DFT results

ordered Hf₀.₇₅Zr₀.₂₅O₂ (Pmm2, No. 25), uniaxial strain ε = -0.5% along [001] by GGA-PBEsol → electron effective mass 0.77 m0
antifluorite Rb₂Se (Fm-3m, No. 225) by GGA-PBE → lowest Γ-point phonon frequency excluding acoustic modes (imaginary reported as negative) 74.73 cm^-1
Ge₂Bi₂Te₅ (R3m, No. 160) by LDA → mean atomic volume 30.3 A^3/atom
LaCdGe (P-6m2) by PET-OMat-S (machine-learned potential) → enthalpy of formation -0.53 eV per atom
Ti2HfO5 (Cm), +1.2% biaxial strain in the (001) plane by GGA-PBEsol → average DOS within approximately ±0.4 eV of the Fermi level 0.376 states/eV per atom, strain energy per atom 3.720 meV per atom, average in-plane normal stress (+ tensile, − compressive) 4.171 GPa
Ni₂CoFe (Pmm2, No. 25), -2% equibiaxial strain in (001) by GGA-PBE → magnetic moment per atom 1.35 μ_B/atom
L12 Co₃Ti by LDA → average DOS within approximately ±0.2 eV of the Fermi level 1.294 states/eV per atom, average Fermi velocity 2.453 10⁵ m/s, maximum site-projected spin moment 0.000 Bohr magnetons
MoN (F-43m, No. 216) by PET-OMAD-S (machine-learned potential) → total energy with respect to the P63/mmc structure 395.7 meV per atom
ordered Sc₀.₅Ga₀.₅N (R-3m, No. 166), +1% equibiaxial strain in (0001) by GGA-PBEsol → calculated band gap 1.39 eV
ordered Sn₀.₅Si₀.₅C (R3m, No. 160), +2.4% equibiaxial strain in (0001) by GW (G0W0 from PBEsol) → calculated minimum direct energy gap 2.902 eV
Ge₂Sb₂Se₂Te₃ (Cm, No. 8) by GGA-PBE (remark: doubtful: the gap is so narrow that the bands may be inverted) → directionally averaged hole effective mass (harmonic mean) 0.313 m0
3C-SiC (F-43m) by B3LYP → calculated minimum direct energy gap 6.434 eV; vs expt.: smallest direct gap = 6.0 eV (3C, 298 K)
PtSnS₄ (P-3m1, No. 164), -1% equibiaxial strain in (0001) by PBE+D3(BJ) → electron effective mass 0.42 m0
SnTi₃O₄ (Imm2, No. 44) by vdW-DF-cx → average DOS within approximately ±0.2 eV of the Fermi level 0.457 states/eV per atom
ordered Ga₀.₅Al₀.₅P₀.₇₅As₀.₂₅ (Pm, No. 6) by GGA-PBEsol → shortest Ga–neighbor distance in the first coordination shell 2.353 Å, longest Ga–X distance (X = first-shell neighbor) 2.428 Å
stannite-type SnMnCu₂Se₄, shear strain of +3.6% between the [001] and [100] directions by r²SCAN → calculated band gap 0.00 eV; vs expt.: unstrained SnMnCu2Se4 (kesterite, I-4): band gap = 0.88 eV (direct)
SiGe (Pmma) by GGA-PBEsol (remark: without LO-TO splitting) → maximum zone-center phonon frequency (no LO-TO splitting) 481 cm^-1; vs expt.: Si0.5Ge0.5 (diamond-type random alloy, Fd-3m): highest zone-centre phonon = 490 cm⁻¹ (film, 300 K, Raman scattering)
InLiO₂ (R-3m, No. 166) by GGA-PBE → second-order elastic constant C33 137.6 GPa, second-order elastic constant C44 26.64 GPa, νH 0.313, longitudinal sound velocity vl (polycrystalline) 5.119 km s⁻¹, polycrystalline transverse sound velocity 2.670 km s⁻¹, elastic Debye temperature θD 396.3 K
Mo2SSe3, sheet, +0.8% uniaxial strain along a shortest lattice vector by GGA-PBEsol (remark: doubtful) → electron affinity 3.76 eV
BiGaMo₆ (Pm-3, No. 200) by PET-OMAD-S (machine-learned potential) → B0 223 GPa
PtCoFe₆ (P4/mmm, No. 123) by PW91 → magnetic moment per atom 2.25 μ_B/atom
ordered Na₀.₆Li₀.₄F (R-3m, No. 166) by GGA-PBE → electron effective mass 0.67 m0
delafossite CuInO2 (R-3m) by GGA-PBE → lowest Γ-point phonon frequency excluding acoustic modes (imaginary reported as negative) 117.1 cm^-1
ZrPb₂GeO₆ (Amm2, No. 38), -1.2% equibiaxial strain in (100) by GGA-PBE → strain energy per atom 1.135 meV per atom, average in-plane normal stress (+ tensile, − compressive) -1.103 GPa